Simulation summary

GGA-PBEsol run on Bi₂La₃Te in Immm, No. 71 finished: bulk modulus = 56 GPa
MACE-MPA-0 (machine-learned potential) run on Al₉RhMoW in P312, No. 149 (remark: without LO-TO splitting) finished: highest zone-center phonon frequency = 322 cm⁻¹
PET-OMAD-S+D3(BJ) (machine-learned potential) run on As₂Sb₂S₃Se₃ in R3m, No. 160 finished: shear modulus (Hill average) = 24.58 GPa, Young's modulus (Hill average) = 62.87 GPa, elastic constant C11 = 83.56 GPa, elastic constant C12 = 30.17 GPa, elastic constant C13 = 33.57 GPa, elastic constant C33 = 66.26 GPa
SCAN run on KLi2As in R3m finished: calculated band gap = 0.57 eV
DFT-LDA run on sulfur in Cmme, No. 67, at a pressure of 4 GPa finished: volume = 18.9 Å³ per atom [experimental value: S (Fddd) at ambient pressure: volume 26.15 Å³/atom (293 K, diffraction)]
HSE06 hybrid DFT run on Al7P3As3Sb in R3m finished: calculated band gap = 0.78 eV
vdW-DF3-opt1 run on Sc₅SbAs₄ in Immm, No. 71 finished: density of states within about 0.2 eV of the Fermi level = 0.159 states/eV per atom
optB88-vdW run on CaSrS₆ in P4̄, No. 81 finished: volume = 21.4 Å³ per atom